DFT results

stannite-type copper cadmium tin selenide
functional: DFT-PBEsol
cell length a: 5.804 Å
unit-cell edge length c: 11.407 Å
expt.: a = 5.832 Å (tetragonal)

Na2ZnGe2S6 (space group Cc)
functional: DFT-HSE06
cell length a: 7.422 Å
b-axis lattice constant: 12.489 Å
unit-cell edge length c: 11.691 Å
angle β between lattice vectors a and c: 102.67 degrees

L12 Rh₃Sc
functional: HSE06+D3
cell length a: 3.827 Å
expt.: a = 3.909 Å (diffraction)

brucite MDH (space group P-3m1, no. 164)
functional: revPBE
cell length a: 3.225 Å
unit-cell edge length c: 5.767 Å
expt.: a = 3.143, c = 4.766 Å

hexagonal holmium manganite (space group P6₃cm, no. 185)
functional: PBE+U
cell length a: 6.200 Å
unit-cell edge length c: 11.494 Å
expt.: a = 6.142, c = 11.42 Å (hexagonal)

ammonium chloride phase III
functional: RPBE
cell length a: 4.013 Å

AlNTi₂ MAX phase
functional: vdW-DF-cx
cell length a: 2.969 Å
unit-cell edge length c: 13.567 Å
expt.: a = 2.99, c = 13.61 Å

sodalite-type Al₆Ca₄O₁₆W (space group I-43m, no. 217)
functional: SCAN
cell length a: 9.342 Å
expt.: a = 9.29 Å (diffraction)